First-principles data

We ran HSE06@PBE on the Cd3Se2Te (11-20) surface (space group P3m1) (9.0 Å film) and found that its calculated smallest direct gap is 1.946 eV. We ran GGA-PBEsol on the disilicon dinitride oxide (0 1 0) surface (space group Cmc21) (5.5 Å film) and found that its calculated smallest direct gap is 2.935 eV. We ran GGA-PBE on the CsCNO (1 0 0) surface (space group Pnma) (7.8 Å film) and found that its calculated smallest direct gap is 4.862 eV. When the Cs2PdI6 (1 0 0) surface (space group I4/mmm) (4.6 Å film) is calculated with HSE06@PBE, the calculated smallest direct gap is 1.770 eV. When PbBrI (space group R3m) is calculated with vdW-DF-cx, the calculated smallest direct gap is 2.417 eV. When a (1 1 0)-oriented surface of hieratite (potassium silicofluoride) (8.6 Å film) is calculated with GGA-PBEsol, the calculated smallest direct gap is 6.863 eV. When bulk K2SiF6 (Fm-3m) is measured, the optical gap is 9.6 eV (powder, 7.3 K, exciton peak in synchrotron VUV luminescence excitation spectrum). When Cd2SSe (space group R3m) is calculated with GLLB-SC, the calculated smallest direct gap is 1.547 eV. When the (010) surface of InTe (space group C2/m) (8.8 Å film) is calculated with HSEsol, the calculated smallest direct gap is 1.144 eV. When bulk InTe (I4/mcm) is measured, the band gap is 0.22 eV (polycrystal, optical absorption). When the (10-10) surface of wurtzite AlP (space group P63mc) (6.7 Å film) is calculated with HSE06@PBE, the calculated smallest direct gap is 2.932 eV. Experimentally, bulk AlP (F-43m) has a smallest direct gap of 3.6 eV (298 K, at zone centre). When the GaAl3As3Bi (11-20) surface (space group R3m) (6.2 Å film) is calculated with HSE, the calculated smallest direct gap is 0.589 eV. We ran GGA-PBEsol on the In2AlSb2As (11-20) surface (space group P3m1) (11.1 Å film) and found that its calculated smallest direct gap is 0.717 eV. We ran DFT-LDA on the (001) surface of rock-salt MgSe (space group Fm-3m) (10.9 Å film) and found that its calculated smallest direct gap is 2.170 eV. In the lab, bulk MgSe (zinc blende, F-43m) shows a band gap of 4.05 eV (300 K). We ran r²SCAN on the half-Heusler TiPtGe (1 1 0) surface (4.2 Å film) and found that its calculated smallest direct gap is 0.408 eV. When the AlBN2 (11-20) surface (space group R3m) (5.7 Å film) is calculated with rev-vdW-DF2, the calculated smallest direct gap is 2.480 eV. We ran RPBE on the Cs3BrI2 (1 1 0) surface (space group P4/mmm) (6.3 Å film) and found that its calculated smallest direct gap is 3.790 eV. We ran HSE06@PBE on the Ge5Si (0 1 0) surface (space group Imm2) (18.2 Å film, hydrogen-capped) and found that its calculated smallest direct gap is 1.420 eV. When the rock-salt rubidium chloride (0 0 1) surface (space group Fm-3m) (13.4 Å film) is calculated with r²SCAN, the calculated smallest direct gap is 5.479 eV. In experiments on bulk RbCl (Fm-3m), the band gap is 8.3 eV. We ran GGA-PBEsol on the SnSiO4 (1 1 0) surface (space group I41/amd) (11.6 Å film) and found that its calculated smallest direct gap is 1.700 eV. We ran vdW-DF-C09 on aluminum arsenide and found that its calculated smallest direct gap is 1.909 eV. When AlAs (F-43m) is measured, the smallest direct gap is 3.03 eV (zincblende, 300 K, excitonic gap, high impurity content, photoluminescence). When the (11-20) surface of BaSrO2 (space group R-3m) (9.6 Å film) is calculated with HSE06@PBE, the calculated smallest direct gap is 2.795 eV. We ran GGA-PBEsol on the tetragonal strontium molybdate (0 0 1) surface (12.2 Å film) and found that its calculated smallest direct gap is 3.639 eV. We ran HSE06@PBE on the BaSrF4 (11-20) surface (space group R-3m) (8.6 Å film) and found that its calculated smallest direct gap is 7.467 eV. When the Ga2AlP3 (11-20) surface (space group P3m1) (5.7 Å film) is calculated with HSE06@PBE, the calculated smallest direct gap is 1.320 eV. We ran HSE on the orthorhombic perovskite sodium tantalum oxide (0 0 1) surface (space group Pnma) (10.9 Å film) and found that its calculated smallest direct gap is 4.415 eV. Experiment gives bulk NaTaO3 (orthorhombic perovskite, Pnma) a band gap of 4.0 eV. When a sheet of SnGeS4 (space group P2/m) (1 layer) is calculated with LDA (VWN), the calculated smallest direct gap is 1.005 eV. When the Ge3STe2 (0 1 0) surface (space group Cm) (8.1 Å film) is calculated with GLLB-SC, the calculated smallest direct gap is 1.410 eV. When the LiCuClBr (11-20) surface (space group P3m1) (11.6 Å film) is calculated with r2SCAN+D3(BJ), the calculated smallest direct gap is 2.711 eV. When a sheet of GeSb2STe3 (space group R3m) (1 layer) is calculated with HSE, the calculated smallest direct gap is 0.476 eV. We ran HSE on the Al3PN2 (1 1 0) surface (space group Cmc21) (15.1 Å film) and found that its calculated smallest direct gap is 3.601 eV. We ran HSE06@PBE on the (100) surface of Bi2OSe2 (space group P4/nmm) (8.1 Å film) and found that its calculated smallest direct gap is 1.462 eV. When a sheet of β-gallium(II) selenide (2 layers) is calculated with SCAN, the calculated smallest direct gap is 1.940 eV. When bulk GaSe (P63/mmc) is measured, the smallest direct gap is 1.97 eV (powder, diffuse reflectance). We ran PBE0@PBE on the 2H-silicon carbide (11-20) surface (7.7 Å film, hydrogen-capped) and found that its calculated smallest direct gap is 4.735 eV. In experiments on bulk SiC (cubic, F-43m), the smallest direct gap is 6.0 eV (300 K).